Computed values

crystal	symmetry	system	method	volume [Å³/atom]	experiment
Mg3Ga	Pm-3m	-	PET-OMat-S (machine-learned potential)	20	-
beta-zinc molybdate	-	-1.5% isotropic strain within the (100) plane	PET-OMat-S (machine-learned potential)	11	unstrained ZnMoO4 (P-1): volume 14.27 Å³/atom (diffraction)